SnOS (P-4m2), at the lattice parameters of ZrOS by DFT (LDA) → theoretical smallest valence-to-conduction band gap at the same k-point 0.427 eV
Nb₃TiO₈ (C222) by DFT-PBEsol → V/N 12 A^3/atom
fcc Ru by SCAN → average DOS within approximately ±0.2 eV of the Fermi level 1.048 states/eV per atom, mean carrier speed at the Fermi energy 6.902 10⁵ m/s
CsCl-type LiAg (Pm-3m) by DFT (r2SCAN) → V/N 15 A^3/atom; vs observed: volume = 15.90 Å³/atom (diffraction)
CrAsS₄, 2D sheet, ε_biax = +0.75% in plane by LDA+U (remark: not the ground state) → maximum local spin moment 3.101 Bohr magnetons
Cd₅Se₄Te (I-4m2) by hybrid DFT (HSE06) → theoretical bandgap 1.4 eV; vs observed: CdSe0.8Te0.2 (alloy, P63mc): band gap = 1.56 eV (film, optical absorption)
LuTiSeO₆ (P312) by MACE-MPA-0 (machine-learned potential) → bulk modulus B 142 GPa
ScGa2N3 (Imm2) by rVV10 (remark: doubtful) → directional harmonic mean hole mass ⟨1/m_h*⟩⁻¹ 1.308 mₑ
bcc Ta, under biaxial strain of +3% in the (110) plane by DFT-PBEsol → V/N 18 A^3/atom; vs observed: unstrained Ta (Im-3m): volume = 18.06 Å³/atom (diffraction)
Hf2Nb3N5 (R-3m) by PET-MAD-S 1.6 (machine-learned potential) → bulk modulus B 231 GPa
MnVSi₂ (P2₁) by MACE-MPA-0 (machine-learned potential) → V/N 12 A^3/atom
Sn₅O₆ (P2₁/c), uniaxially strained by +1.2% along [001] by PBE0 → theoretical bandgap 3.1 eV